Q: What does rev-vdW-DF2 give for trigonal Ge2As2Te5 in P-3m1 (+0.8% isotropic strain within the (0001) plane) (remark: doubtful: the gap is so narrow that the bands may be inverted)?
A: The reciprocal of the direction-averaged inverse hole effective mass is 0.106 m_e.

Q: What does LDA+U give for orthorhombic magnesium cadmium tungsten oxide Mg2CdWO6 in Imm2 (remark: doubtful)?
A: The reciprocal of the direction-averaged inverse hole effective mass is 1.200 m_e.

Task: estimate the LDA result for trigonal scandium aluminum nitride Sc2AlN3 in P-3m1 (remark: without LO-TO splitting).
Answer: highest-frequency Γ mode without LO–TO splitting 716 cm^-1

Task: estimate the TPSS result for tetragonal Ag-Cu-Ni-Sn compound Ag4CuNiSn2 in P-4m2 (remark: doubtful: it includes the strain energy of another functional's geometry).
Answer: E_f -0.03 eV per atom

Task: estimate the PBE result for LaFe9Ga4C in I4/mcm.
Answer: highest spin moment of any atom 2.230 Bohr magnetons

Q: What does r2SCAN give for cubic rubidium vanadium niobium oxide Rb2VNbO6 in Fm-3m (lattice fixed to that of Rb2TaNbO6)?
A: The mean NN distance is 2.159 Å and the mean distance d_avg of the 6 nearest atoms from the V site is 1.972 Å.

Task: estimate the RPBE result for Sr2TiSnO6 in P4mm (+0.75% biaxial strain in the (001) plane).
Answer: CBM effective mass 2.92 m_e

Q: What does HSE06 give for moschelite (HgI) in I4/mmm?
A: The calculated lowest direct bandgap is 2.624 eV.

Task: estimate the PBE result for orthorhombic Pr-Mn-Co compound PrMnCo in Ima2 (-2.4% isotropic strain within the (001) plane) (remark: doubtful).
Answer: net magnetization 0.00 μ_B/atom

Task: estimate the WC result for PbSb2O6-type NiSb2O6.
Answer: CBM effective mass 0.26 m_e

Task: estimate the SevenNet-l3i5 (machine-learned potential) result for tetragonal Na-Al-Pb compound NaAlPb in P4/nmm (remark: without LO-TO splitting).
Answer: highest-frequency Γ mode without LO–TO splitting 184 cm^-1

Task: estimate the r2SCAN result for trigonal lanthanum lutetium oxide LaLu3O6 in P3m1 (remark: doubtful).
Answer: reciprocal of the direction-averaged inverse hole effective mass 1.421 m_e

Task: estimate the PBEsol result for HfZrTiN3 in P3m1.
Answer: cell volume per atom 10.8 Å³ per atom

Task: estimate the r2SCAN result for rhombohedral PbHg4SeTe4 in R3m.
Answer: cell volume per atom 36.5 Å³ per atom

Task: estimate the PBE result for tetragonal ordered CsSn0.5Ge0.5I3 in P4/m.
Answer: calculated energy band gap 0.50 eV
Experimentally, CsSn0.5Ge0.5I3 (alloy, R3m) has a band gap of 1.5 eV (film, optical absorption).

Q: What does PBE give for tetragonal hafnium niobium oxide Hf3NbO8 in P-4m2 (-1.6% isotropic strain within the (110) plane) (remark: doubtful: the average over energy may be far from the value at the Fermi level itself, and can even change the other way)?
A: The density of states within about 0.4 eV of the Fermi energy is 0.261 states/eV per atom.

Task: estimate the GW (G₀W₀@PBE) result for cubic sodium bismuth fluoride NaBiF6 in Fm-3m (lattice fixed to that of NaSbF6).
Answer: calculated lowest direct bandgap 7.045 eV

Task: estimate the HSE06@PBE result for BN in P63/mmc (started as NiAs type).
Answer: calculated energy band gap 2.63 eV
In experiments on BN (hexagonal, P63/mmc), the band gap is 6.4 eV (approximate).

Task: estimate the PBE result for tetragonal lead titanium tin oxide Pb2TiSnO6 in P4/mmm (P4/mmm atomic arrangement with 67% mixed pairs).
Answer: configurational energy (Fm-3m ordering taken as zero) 8.360 meV atom⁻¹

Q: What does HSE06@PBE give for senarmontite (Sb2O3) (-0.5% isotropic strain within the (001) plane)?
A: The calculated energy band gap is 4.01 eV.
In the lab, unstrained Sb2O3 (senarmontite, Fd-3m) shows a band gap of 4.2 eV.

Task: estimate the PBEsol result for orthorhombic indium gallium antimonide In2GaSb3 in Imm2.
Answer: lowest ω_opt(Γ) (< 0 if imaginary) 39.28 cm^-1

Task: estimate the optB88-vdW result for trigonal ordered HfS0.5Se1.5 in P3m1 (-0.5% isotropic strain within the (0001) plane).
Answer: strain-induced change in total energy 0.567 meV atom⁻¹ and average in-plane stress (σ_xx + σ_yy)/2 (tensile > 0) -0.741 GPa

Q: What does vdW-DF give for a sheet of AgBr?
A: The average in-plane Young's modulus of the sheet is 4.41 N/m.

Q: What does SevenNet-0 (machine-learned potential) give for trigonal ordered HgS0.5Se0.5 in P3m1 ((0001) biaxial strain, ε_∥ = -3%, ε_⊥ = 0)?
A: The lowest ω_opt(Γ) (< 0 if imaginary) is 10.23 cm^-1.

Task: estimate the PBE result for tetragonal Fe-Co-Ni compound Fe8Co7Ni in P4/mmm.
Answer: density of states within about 0.4 eV of the Fermi energy 0.806 states/eV per atom, spin polarisation near the Fermi level -60.54 % and highest spin moment of any atom 2.821 Bohr magnetons

Q: What does revTPSS give for rock-salt PbTe in Fm-3m?
A: The Poisson's ratio from the Hill-averaged bulk and shear moduli is 0.252, the aggregate compressional wave velocity V_P is 3.063 km s⁻¹, the speed of sound (shear waves, polycrystal) is 1.763 km s⁻¹ and the θ_D^el is 179.7 K.
Experimentally, PbTe (Fm-3m) has a Poisson's ratio of 0.26, a longitudinal speed of sound of 2900 m/s (NaCl type), a transverse speed of sound of 1610 m/s (300 K, ultrasonic pulse-echo) and a Debye temperature of 125 K (cubic, single crystal).

Task: estimate the LDA result for zinc-blende GaAs in F-43m.
Answer: cell volume per atom 22.1 Å³ per atom
When it is measured, the volume is 22.59 Å³/atom (diffraction).

Task: estimate the PBEsol result for tetragonal silver rhenium sulfide AgReS4 in I4_1/amd (remark: doubtful).
Answer: CBM effective mass 1.96 m_e

Task: estimate the r²SCAN+rVV10 result for PbS in P63/mmc (started as NiAs type).
Answer: D_calc 7.470 g/cm^3, mean NN distance 2.990 Å, a 4.095 Å, lattice parameter c 7.323 Å and shortest Pb nearest-neighbor distance 2.990 Å
In the lab, PbS (cubic, Fm-3m) shows a density of 7.61 g/cm³.

Q: What does PBE0 give for rhombohedral ordered Bi2S1.5Te1.5 in R3m?
A: The calculated energy band gap is 1.16 eV.
In the lab, Bi2S1.5Te1.5 (alloy, R-3m) shows a band gap of 0.2 eV (ARPES at 10-80 K).

Task: estimate the PET-OMAD-S (machine-learned potential) result for monoclinic In2Al2N3As in Cm (ε_[010] = +2.4%, uniaxial).
Answer: cell volume per atom 15.4 Å³ per atom

Q: What does PBE give for monoclinic ordered CuAlSe1.5Te0.5 in C2 (ε_[100] = +0.8%, uniaxial)?
A: The reciprocal of the direction-averaged inverse hole effective mass is 0.296 m_e, the strain-induced change in total energy is 0.282 meV atom⁻¹ and the uniaxial stress σ (positive in tension) is 0.501 GPa.